First-principles data

monoclinic BiSBr [P21/m, #11] / r²SCAN+D4+SOC / computed smallest valence-to-conduction band gap at the same k-point: 1.364 eV; vs observed: BiSBr (Pnma): smallest direct gap 2.03 eV (film, photothermal deflection spectroscopy)